Calculated properties

We ran HSE on the (10$\bar{1}$1) IrCo surface (P$\bar{3}$m1) (4.4 Å thick film) (remark: doubtful: it includes the strain energy of another functional's geometry) and found that its E$_{surf}$ is 2.63 J/m².
We ran LDA (VWN) on the (001) AgCuAu$_{2}$Sn$_{2}$ surface (Immm) (13.5 Å thick film) (remark: doubtful: it includes the strain energy of another functional's geometry) and found that its E$_{surf}$ is 0.92 J/m².
When the (100) PdNiGeSi surface (Pmn2$_{1}$) (5.0 Å thick film) is calculated with GGA-PBEsol, the E$_{surf}$ is 1.48 J/m².
We ran GGA-PBEsol on a Sb-for-Sn substitution (site 1 of 4) in ordered Sn$_{0.25}$Si$_{0.25}$Ge$_{0.5}$ (P3m1) (1/12 substitution) and found that its ΔE$_{sub}$ is 0.60 eV.
We ran SOGGA on a W-for-vanadium substitution (8-fold site) in V$_{3}$Mn$_{4}$Si (R$\bar{3}$m) (1/12 substitution) (remark: doubtful: it includes the strain energy of another functional's geometry) and found that its ΔE$_{sub}$ is 0.58 eV.
We ran GGA-PBEsol on W2Mo2Ni (P1) and found that its cell volume per atom is 14.7 A^3/atom.
When ordered Mg$_{0.2}$Zn$_{0.8}$Se$_{0.2}$Te$_{0.8}$ (Cm) is calculated with GGA-PBEsol, the cell volume per atom is 27.7 A^3/atom.
We ran SevenNet-l3i5 (machine-learned potential) on a neutral Sr-on-In antisite in SrPd4In (F-43m) (24-atom cell, from the pure elements) and found that its E$_{f}$ is -1.02 eV.
When the (110) surface of inverse Heusler Fe2CoSi (F-43m) (3.9 Å film) is calculated with HSE (remark: doubtful: it includes the strain energy of another functional's geometry), the E$_{surf}$ is 1.64 J/m².
When Nb substituting for Mo (15-fold site) in Mo3NiB3 (Cmcm) (1 in 18) is calculated with HSE, the ΔE$_{sub}$ is -0.78 eV.
We ran HSE on a neutral Ni-site vacancy in Sc$_{2}$NiGa (P4/mmm) (32-atom supercell) and found that its density of electronic states g(E) within roughly 0.4 eV on either side of the Fermi level is 0.423 states/eV per atom.
When a P-for-N substitution (site 2 of 3) in Ti$_{6}$V$_{2}$CN$_{3}$ (Cm) (P doping level: 16.7%) is calculated with GGA-PBEsol, the density of electronic states g(E) within roughly 0.4 eV on either side of the Fermi level is 0.663 states/eV per atom.
When the (110) surface of Tl4ZrTe4 (C2/m) (16.2 Å film) is calculated with HSE, the E$_{surf}$ is 0.24 J/m².
We ran N12 on CaCuGa$_{2}$Si (C2) and found that its density of electronic states g(E) within roughly 0.4 eV on either side of the Fermi level is 0.210 states/eV per atom.
When a neutral Nb-on-Sn antisite (next to 1 Hf, 4 Nb and 4 Zr) in ordered Hf$_{0.5}$Zr$_{0.5}$NbSn (I4mm) (30-atom supercell, elemental reference states) is calculated with HSE (remark: doubtful: it includes the strain energy of another functional's geometry), the E$_{f}$ is 3.25 eV.
We ran GGA-PBEsol on RhNiPt$_{3}$ (Cm) and found that its ΔE$_{f}$ is -0.03 eV/atom.
We ran HSE on a Si-for-Al substitution in BaCuZnAl (R3m) (1/8 substitution) and found that its ΔE$_{sub}$ is 0.08 eV.
When the (100) Ga$_{5}$N$_{2}$P$_{2}$As surface (Imm2) (5.5 Å thick film) is calculated with LDA, the electron affinity is 4.85 eV.
When the (110) Ti$_{2}$CrCo surface (P4/mmm) (10.4 Å thick film) is calculated with r²SCAN (remark: doubtful), the ⟨d$_{NN}$⟩ is 2.534 Å, the slab thickness between the outermost nuclei is 8.613 Å and the minimum atomic pair distance r$_{min}$ is 2.440 Å.
We ran HSE on PtNiAl$_{3}$ (P3m1) and found that its density of electronic states g(E) within roughly 0.4 eV on either side of the Fermi level is 0.177 states/eV per atom.
We ran r2SCAN+SOC on the (110) MgZrPtAg surface (F$\bar{4}$3m) (9.3 Å thick film) and found that its work function φ is 3.97 eV.
When the (100) surface of In4GaN5 (Imm2) (5.2 Å film) is calculated with SOGGA, the calculated E$_{gap}$ is 0.54 eV. As measured, Ga0.2In0.8N (alloy, P63mc) has a band gap of 0.98 eV (film, 10 K, photoluminescence).
We ran HSE on Co3Pd (I4/mmm) and found that its magnetization M is 1.58 μB/atom.
We ran r²SCAN on TiPt$_{3}$Cu$_{2}$ (P2/m) and found that its cell volume per atom is 14.0 A^3/atom.
We ran r²SCAN on Br substituting for S (2-fold site) in In2S3 (I41md) (1 in 18) and found that its calculated largest spacing between adjacent energy levels near the Fermi level is 1.613 eV and its calculated HOMO-LUMO gap is 0.000 eV. Measurements on undoped In2S3 (beta, tetragonal, I41/amd) find a band gap of 2.0 eV (single crystal, optical absorption).
We ran rVV10 on a 2D sheet of MnSeF (P3m1) (3-layer slab) (remark: doubtful) and found that its work function φ is 5.27 eV.
When the (10$\bar{1}$0) Sc$_{4}$CoPd$_{2}$Zn surface (R$\bar{3}$m) (4.0 Å thick film) is calculated with AM05, the work function φ is 2.49 eV.
We ran r²SCAN on the (11-20) surface of Cd2HgSSe2 (P3m1) (4.3 Å film) and found that its electron affinity is 3.90 eV.
We ran HSE06+D3 on a 2D sheet of SiBiTe$_{3}$ (R$\bar{3}$) (2-layer slab) and found that its average electron effective mass is 0.13 m_e.
We ran rev-vdW-DF2 on the (10$\bar{1}$0) Zr$_{3}$Rh$_{2}$PdAl$_{3}$ surface (P$\bar{6}$2m) (6.2 Å thick film) and found that its work function φ is 3.92 eV.
We ran GGA-PBEsol on Pd8AuZn2 (C2/m) and found that its Debye temperature (elastic) is 290.9 K.
When the (110) MgZrPd$_{2}$ surface (P4/mmm) (6.8 Å thick film) is calculated with HSEsol (remark: doubtful: it includes the strain energy of another functional's geometry), the E$_{surf}$ is 1.36 J/m².